Calculated properties

CaF2-type cobalt disilicide by optB88-vdW -> elastic constant C44 76.90 GPa, ν (Hill average) 0.338, longitudinal wave speed c_L in a polycrystal 7.024 km/s, transverse wave speed c_T in a polycrystalline solid 3.473 km/s, Debye temperature from elastic constants 494.4 K [experiment: C44 = 84 GPa (single crystal, 298 K, ultrasonic), Debye temperature = 510 K]
cubic CoTi (No. 221) by PBE -> elastic constant C44 68.07 GPa, largest local spin magnetic moment μ_spin 0.980 μB, ν (Hill average) 0.318, longitudinal wave speed c_L in a polycrystal 6.204 km/s, transverse wave speed c_T in a polycrystalline solid 3.206 km/s, Debye temperature from elastic constants 450.9 K [experiment: C44 = 68 GPa (rectangular parallelepiped resonance), Debye temperature = 400 K (from elastic constants, quoted from Siethoff)]
In3AlP4 (P-4m2) by GFN1-xTB (tight binding) -> elastic constant C44 35.24 GPa, ν (Hill average) 0.334, hardness (Vickers, empirical estimate) 3.919 GPa, longitudinal wave speed c_L in a polycrystal 5.044 km/s, transverse wave speed c_T in a polycrystalline solid 2.516 km/s, Debye temperature from elastic constants 287.1 K
PdAgNiIn (P3m1) by PET-OMat-S (machine-learned potential) -> elastic constant C44 43.23 GPa, ν (Hill average) 0.383, longitudinal wave speed c_L in a polycrystal 3.778 km/s, transverse wave speed c_T in a polycrystalline solid 1.643 km/s, Debye temperature from elastic constants 216.1 K
Mg2TiGeO6 (R3) by rigid-ion Morse (force field) -> elastic constant C44 80.88 GPa, ν (Hill average) 0.290, longitudinal wave speed c_L in a polycrystal 8.334 km/s, transverse wave speed c_T in a polycrystalline solid 4.534 km/s, Debye temperature from elastic constants 696.1 K
trigonal HfTi2Mo3N6 (No. 156) by PET-OMAD-S (machine-learned potential) -> elastic constant C44 197.1 GPa, ν (Hill average) 0.258, longitudinal wave speed c_L in a polycrystal 7.712 km/s, transverse wave speed c_T in a polycrystalline solid 4.407 km/s, Debye temperature from elastic constants 677.1 K
trigonal CuZn2O3 (No. 156) by SevenNet-0 (machine-learned potential) -> elastic constant C44 23.58 GPa, ν (Hill average) 0.397, longitudinal wave speed c_L in a polycrystal 5.484 km/s, transverse wave speed c_T in a polycrystalline solid 2.268 km/s, Debye temperature from elastic constants 332.4 K
tetragonal WSO6 (No. 123) by PET-OMat-S (machine-learned potential) -> elastic constant C44 84.22 GPa
Co3Ti2Si4 (P-3m1) by MACE-MPA-0 (machine-learned potential) -> elastic constant C44 59.11 GPa, ν (Hill average) 0.347, longitudinal wave speed c_L in a polycrystal 6.676 km/s, transverse wave speed c_T in a polycrystalline solid 3.233 km/s, Debye temperature from elastic constants 448.4 K
hexagonal MgAg6P4 (No. 187) by MACE-MPA-0 (machine-learned potential) -> elastic constant C44 8.17 GPa, ν (Hill average) 0.464, longitudinal wave speed c_L in a polycrystal 3.566 km/s, transverse wave speed c_T in a polycrystalline solid 0.921 km/s, Debye temperature from elastic constants 120.0 K
hexagonal InBNAs (No. 187) by PBE+D3(BJ) (remark: doubtful) -> elastic constant C44 4.66 GPa, ν (Hill average) 0.301
YTaAg3Ga3 (P-4m2) by PET-OMAD-S (machine-learned potential) -> elastic constant C44 54.65 GPa, ν (Hill average) 0.318, longitudinal wave speed c_L in a polycrystal 4.047 km/s, transverse wave speed c_T in a polycrystalline solid 2.089 km/s, Debye temperature from elastic constants 266.8 K
In2AuSb3 (P-3m1) by PET-MAD-S 1.6 (machine-learned potential) -> elastic constant C44 10.64 GPa, ν (Hill average) 0.412, longitudinal wave speed c_L in a polycrystal 2.681 km/s, transverse wave speed c_T in a polycrystalline solid 1.038 km/s, Debye temperature from elastic constants 117.2 K
trigonal MgZn5STe5 (No. 156) by PET-MAD-S 1.6 (machine-learned potential) -> elastic constant C44 17.48 GPa, ν (Hill average) 0.299, longitudinal wave speed c_L in a polycrystal 3.871 km/s, transverse wave speed c_T in a polycrystalline solid 2.072 km/s, Debye temperature from elastic constants 227.6 K
GaAlAsSb (R3m) by MACE-MPA-0 (machine-learned potential) -> elastic constant C44 24.04 GPa, ν (Hill average) 0.288, hardness (Vickers, empirical estimate) 4.223 GPa, longitudinal wave speed c_L in a polycrystal 4.507 km/s, transverse wave speed c_T in a polycrystalline solid 2.461 km/s, Debye temperature from elastic constants 274.5 K
trigonal Na2InClBr2 (No. 156) by PET-MAD-S 1.6 (machine-learned potential) -> elastic constant C44 14.88 GPa, ν (Hill average) 0.291, longitudinal wave speed c_L in a polycrystal 3.197 km/s, transverse wave speed c_T in a polycrystalline solid 1.736 km/s, Debye temperature from elastic constants 189.8 K
rhombohedral Mo6SbSe8 (No. 148) by PET-OMAD-S (machine-learned potential) -> elastic constant C44 41.22 GPa, ν (Hill average) 0.284, longitudinal wave speed c_L in a polycrystal 3.948 km/s, transverse wave speed c_T in a polycrystalline solid 2.168 km/s, Debye temperature from elastic constants 265.0 K
InGa2N3 (P63mc) by GFN1-xTB (tight binding) -> elastic constant C44 34.43 GPa, ν (Hill average) 0.299, hardness (Vickers, empirical estimate) 6.362 GPa, longitudinal wave speed c_L in a polycrystal 5.056 km/s, transverse wave speed c_T in a polycrystalline solid 2.709 km/s, Debye temperature from elastic constants 371.2 K
Au (Fm-3m) by PBEsol -> elastic constant C44 35.08 GPa, ν (Hill average) 0.435, longitudinal wave speed c_L in a polycrystal 3.278 km/s, transverse wave speed c_T in a polycrystalline solid 1.110 km/s, Debye temperature from elastic constants 146.2 K [experiment: C44 = 42 GPa (fcc, 298 K), Poisson's ratio = 0.44 (fcc), longitudinal speed of sound = 3.24 km/s (approximate), transverse speed of sound = 1200 m/s (293 K, hard drawn), Debye temperature = 170 K (fcc, 298 K)]
rhombohedral Bi2FeAlO6 (No. 146) by MACE-MPA-0 (machine-learned potential) -> elastic constant C44 41.18 GPa, ν (Hill average) 0.299, longitudinal wave speed c_L in a polycrystal 4.591 km/s, transverse wave speed c_T in a polycrystalline solid 2.457 km/s, Debye temperature from elastic constants 353.4 K
trigonal ordered Hg0.5Zn0.5Se (No. 156), P3m1 atomic arrangement with 38% mixed pairs by PET-MAD-S 1.6 (machine-learned potential) -> elastic constant C44 17.22 GPa, highest Γ-point phonon frequency of the simulation cell 225.5 cm⁻¹, energy per atom referenced to the P3m1-ordered phase with 25% unlike pairs -0.580 meV atom⁻¹
trigonal InGaAlSb3 (No. 156) by PBEsol -> elastic constant C44 22.70 GPa, ν (Hill average) 0.279, hardness (Vickers, empirical estimate) 3.797 GPa, longitudinal wave speed c_L in a polycrystal 3.981 km/s, transverse wave speed c_T in a polycrystalline solid 2.204 km/s, Debye temperature from elastic constants 233.1 K
tetragonal LaInAs (No. 109) by PET-OMat-S (machine-learned potential) -> elastic constant C44 15.65 GPa
AlB2-type yttrium diboride by PET-OMat-S (machine-learned potential) -> elastic constant C44 163.5 GPa, ν (Hill average) 0.130, longitudinal wave speed c_L in a polycrystal 8.271 km/s, transverse wave speed c_T in a polycrystalline solid 5.395 km/s, Debye temperature from elastic constants 767.2 K